DFT results

Task: estimate the r2SCAN result for wurtzite magnesium selenide (space group No. 186) (+1% biaxial strain in the (0001) plane).
Answer: a 4.265 Å, unit-cell edge length c 6.751 Å, volumetric mass density 3.226 g/cc, ⟨d$_{NN}$⟩ 2.584 Å, shortest Se–neighbor distance in the first coordination shell 2.584 Å and maximum distance from Se to its first-shell neighbors 2.586 Å
As measured, unstrained MgSe (hexagonal, P63mc) has a = 4.145, c = 6.723 Å. As measured, unstrained MgSe (rock salt, Fm-3m) has a density of 4.21 g/cm³.

Task: estimate the r2SCAN result for anti-CdI2-type dititanium monoxide (-2% uniaxial strain along [1-100]).
Answer: a 2.913 Å, unit-cell edge length c 4.833 Å, volumetric mass density 5.160 g/cc, ⟨d$_{NN}$⟩ 2.120 Å, shortest Ti–neighbor distance in the first coordination shell 2.120 Å and maximum distance from Ti to its first-shell neighbors 2.145 Å
In experiments on unstrained Ti2O (anti-CdI2 type, P-3m1), a = 2.96 Å (298 K). In experiments on unstrained Ti2O (hexagonal, P-3m1), the density is 5 g/cm³ (X-ray density).

Q: What does PBEsol give for HgMn$_{3}$STe$_{3}$ (space group No. 5)?
A: The a is 8.557 Å, the b-axis lattice constant is 12.14 Å, the unit-cell edge length c is 4.241 Å, the volumetric mass density is 5.880 g/cc, the ⟨d$_{NN}$⟩ is 2.514 Å and the angle β between the conventional lattice vectors a and c is 90.71 °.

Q: What does r2SCAN give for CrB-type manganese monoboride?
A: The a is 2.970 Å, the b-axis lattice constant is 7.624 Å, the unit-cell edge length c is 2.946 Å, the volumetric mass density is 6.546 g/cc and the ⟨d$_{NN}$⟩ is 1.987 Å.
As measured, it has a = 3.01, b = 7.639, c = 2.942 Å (single crystal, single-crystal X-ray diffraction, on the paper's own axes). As measured, MnB (orthorhombic, Pnma) has a density of 6.45 g/cm³ (298 K).

Task: estimate the r2SCAN result for BeZnTe$_{2}$ (space group No. 115).
Answer: a 4.152 Å, unit-cell edge length c 5.926 Å, volumetric mass density 5.357 g/cc, ⟨d$_{NN}$⟩ 2.518 Å, shortest Te–neighbor distance in the first coordination shell 2.483 Å and maximum distance from Te to its first-shell neighbors 2.622 Å

Q: What does r2SCAN give for Ag$_{4}$S$_{3}$O$_{3}$ (space group No. 1)?
A: The a is 4.194 Å, the b-axis lattice constant is 5.941 Å, the unit-cell edge length c is 7.326 Å, the volumetric mass density is 5.697 g/cc, the ⟨d$_{NN}$⟩ is 2.115 Å and the shortest O–neighbor distance in the first coordination shell is 1.991 Å.

Task: estimate the HSE06 result for Sc$_{6}$YGaO$_{12}$ (space group No. 148).
Answer: a 9.031 Å, unit-cell edge length c 10.17 Å, volumetric mass density 4.302 g/cc and ⟨d$_{NN}$⟩ 2.026 Å

Q: What does HSE06 give for ordered Sc$_{0.2}$Ga$_{0.4}$Al$_{0.4}$N (space group No. 160) (-0.5% biaxial strain in the (0001) plane)?
A: The a is 3.173 Å, the unit-cell edge length c is 39.46 Å, the volumetric mass density is 4.465 g/cc, the ⟨d$_{NN}$⟩ is 1.928 Å, the shortest N–neighbor distance in the first coordination shell is 1.884 Å and the maximum distance from N to its first-shell neighbors is 2.123 Å.

Task: estimate the r2SCAN result for ordered Ge$_{0.5}$Si$_{0.5}$O$_{2}$ (space group No. 65) (at 6 GPa).
Answer: a 6.000 Å, b-axis lattice constant 6.060 Å, unit-cell edge length c 2.764 Å, volumetric mass density 5.443 g/cc, ⟨d$_{NN}$⟩ 1.791 Å and shortest Si–neighbor distance in the first coordination shell 1.775 Å

Q: What does PBEsol give for TiGeTe (space group No. 129)?
A: The a is 3.732 Å, the unit-cell edge length c is 8.090 Å, the volumetric mass density is 7.311 g/cc, the ⟨d$_{NN}$⟩ is 2.738 Å and the avg. distance from Ge to its 8 NNs is 2.689 Å.

Q: What does r2SCAN give for Pt2AuAg3 (space group P4/mmm) (at 3 GPa)?
A: The a is 2.795 Å, the unit-cell edge length c is 12.46 Å, the volumetric mass density is 15.53 g/cc, the ⟨d$_{NN}$⟩ is 2.795 Å and the mean bond length between the Ag site and its 12 nearest neighbours is 2.843 Å.

Task: estimate the rVV10 result for HgSbP (space group No. 8).
Answer: a 6.576 Å, b-axis lattice constant 3.793 Å, volumetric mass density 6.714 g/cc, ⟨d$_{NN}$⟩ 2.878 Å and avg. distance from Sb to its 3 NNs 2.622 Å

Task: estimate the r2SCAN result for PtPdNi2Si2 (space group P4mm).
Answer: a 3.542 Å, unit-cell edge length c 6.022 Å, volumetric mass density 10.44 g/cc and ⟨d$_{NN}$⟩ 2.319 Å

Task: estimate the PBEsol result for Sc$_{3}$CoIn$_{2}$ (space group No. 123).
Answer: a 3.200 Å, unit-cell edge length c 11.31 Å, volumetric mass density 6.074 g/cc, ⟨d$_{NN}$⟩ 2.882 Å, shortest Co–neighbor distance in the first coordination shell 2.704 Å and maximum distance from Co to its first-shell neighbors 2.704 Å

Q: What does r2SCAN give for ordered In$_{0.8}$Ga$_{0.2}$As$_{0.2}$Sb$_{0.8}$ (space group No. 44)?
A: The a is 4.512 Å, the b-axis lattice constant is 4.513 Å, the unit-cell edge length c is 31.95 Å, the volumetric mass density is 5.568 g/cc and the ⟨d$_{NN}$⟩ is 2.740 Å.

Task: estimate the r2SCAN result for SrRh$_{2}$Sn$_{2}$ (space group No. 69).
Answer: a 6.276 Å, b-axis lattice constant 6.278 Å, unit-cell edge length c 11.51 Å, volumetric mass density 7.771 g/cc, ⟨d$_{NN}$⟩ 2.778 Å and avg. distance from Sr to its 16 NNs 3.562 Å

Q: What does rVV10 give for CH$_{2}$N$_{4}$ (space group No. 1) (at 6 GPa)?
A: The a is 3.218 Å, the b-axis lattice constant is 4.353 Å, the unit-cell edge length c is 4.832 Å, the volumetric mass density is 1.985 g/cc, the ⟨d$_{NN}$⟩ is 1.174 Å and the shortest N–neighbor distance in the first coordination shell is 1.070 Å.
In experiments on CH2N4 (P1), a = 3.725, b = 4.773, c = 4.936 Å (293 K, X-ray diffraction, on the paper's own axes).

Task: estimate the PBEsol result for Li (space group Fm-3m).
Answer: a 4.315 Å, volumetric mass density 0.574 g/cc, ⟨d$_{NN}$⟩ 3.051 Å and avg. distance from Li to its 12 NNs 3.051 Å
Experimentally, it has a = 4.4 Å (fcc, 78 K, cold worked) and a density of 0.5445 g/cm³ (ccp, 78 K).

Task: estimate the r²SCAN+D3(BJ) result for AlSeCl$_{7}$ (space group No. 1) (at 8 GPa).
Answer: a 5.764 Å, b-axis lattice constant 7.518 Å, unit-cell edge length c 8.847 Å, volumetric mass density 3.169 g/cc, ⟨d$_{NN}$⟩ 2.124 Å and shortest Se–neighbor distance in the first coordination shell 2.141 Å

Task: estimate the r2SCAN result for LaScPd$_{2}$ (space group No. 123).
Answer: a 3.388 Å, volumetric mass density 7.871 g/cc and ⟨d$_{NN}$⟩ 2.923 Å

Q: What does r2SCAN give for CaCu$_{2}$O$_{4}$ (space group No. 53)?
A: The a is 5.254 Å, the b-axis lattice constant is 3.937 Å, the unit-cell edge length c is 8.231 Å, the volumetric mass density is 4.509 g/cc and the ⟨d$_{NN}$⟩ is 1.904 Å.

Q: What does HSE06+D3 give for gold monosulfide (AuS) (space group No. 12)?
A: The a is 8.411 Å, the b-axis lattice constant is 3.500 Å, the unit-cell edge length c is 6.306 Å, the volumetric mass density is 8.406 g/cc, the ⟨d$_{NN}$⟩ is 2.307 Å and the angle β between the conventional lattice vectors a and c is 102.9 °.

Q: What does r2SCAN give for GeSi$_{2}$ (space group No. 74)?
A: The a is 3.897 Å, the b-axis lattice constant is 11.69 Å, the unit-cell edge length c is 5.509 Å, the volumetric mass density is 3.409 g/cc, the ⟨d$_{NN}$⟩ is 2.370 Å and the shortest Ge–neighbor distance in the first coordination shell is 2.402 Å.

Task: estimate the r2SCAN result for 4H-germanium (space group No. 194).
Answer: a 4.004 Å, unit-cell edge length c 13.14 Å, volumetric mass density 5.289 g/cc, ⟨d$_{NN}$⟩ 2.452 Å, shortest Ge–neighbor distance in the first coordination shell 2.450 Å and maximum distance from Ge to its first-shell neighbors 2.474 Å
Experimentally, it has a = 3.99, c = 13.107 Å (4-layer polytype, powder X-ray diffraction refinement). Experimentally, Ge (fcc, Fd-3m) has a density of 5.32 g/cm³ (293 K).

Q: What does r2SCAN give for Ta$_{3}$Nb$_{3}$CN$_{2}$ (space group No. 156)?
A: The a is 3.113 Å, the unit-cell edge length c is 14.65 Å, the volumetric mass density is 11.64 g/cc and the ⟨d$_{NN}$⟩ is 2.175 Å.

Q: What does r2SCAN give for Pb$_{3}$Sn$_{3}$Se$_{2}$Te$_{4}$ (space group No. 12) (+3% biaxial strain in the (010) plane)?
A: The a is 20.20 Å, the b-axis lattice constant is 4.404 Å, the unit-cell edge length c is 9.280 Å, the volumetric mass density is 6.822 g/cc, the ⟨d$_{NN}$⟩ is 3.057 Å and the shortest Se–neighbor distance in the first coordination shell is 2.876 Å.

Q: What does r2SCAN give for ordered Mg$_{0.5}$Hg$_{0.5}$S (space group No. 166) (+0.5% biaxial strain in the (0001) plane)?
A: The a is 3.962 Å, the unit-cell edge length c is 21.48 Å, the volumetric mass density is 4.930 g/cc, the ⟨d$_{NN}$⟩ is 2.389 Å, the shortest Mg–neighbor distance in the first coordination shell is 2.614 Å and the maximum distance from Mg to its first-shell neighbors is 2.614 Å.

Task: estimate the HSE06 result for Rb4HClBr2 (space group P2/m).
Answer: a 8.199 Å, b-axis lattice constant 4.737 Å, unit-cell edge length c 8.236 Å, volumetric mass density 2.960 g/cc, ⟨d$_{NN}$⟩ 3.289 Å and angle β between the conventional lattice vectors a and c 109.3 °

Task: estimate the r2SCAN result for niobium indium carbide (Nb$_{2}$InC) (space group No. 160).
Answer: a 3.163 Å, unit-cell edge length c 21.85 Å, volumetric mass density 8.228 g/cc, ⟨d$_{NN}$⟩ 2.400 Å and avg. distance from In to its 12 NNs 3.103 Å
Experimentally, Nb2InC (P63/mmc) has a density of 8.3 g/cm³.

Q: What does r2SCAN give for MgCuP (space group No. 186)?
A: The a is 3.953 Å, the unit-cell edge length c is 6.565 Å, the volumetric mass density is 4.442 g/cc and the ⟨d$_{NN}$⟩ is 2.460 Å.

Q: What does r2SCAN give for YLi2RbCl6 (space group R-3) (at a pressure of 4 GPa)?
A: The a is 6.288 Å, the unit-cell edge length c is 21.73 Å, the volumetric mass density is 2.685 g/cc, the ⟨d$_{NN}$⟩ is 2.520 Å, the shortest Rb–neighbor distance in the first coordination shell is 3.053 Å and the maximum distance from Rb to its first-shell neighbors is 3.053 Å.

Task: estimate the HSE06 result for Cd3In2GaP3Se3 (space group Cm) (at 1 GPa).
Answer: a 7.168 Å, b-axis lattice constant 12.42 Å, unit-cell edge length c 7.331 Å, volumetric mass density 5.200 g/cc, ⟨d$_{NN}$⟩ 2.496 Å and shortest Cd–neighbor distance in the first coordination shell 2.527 Å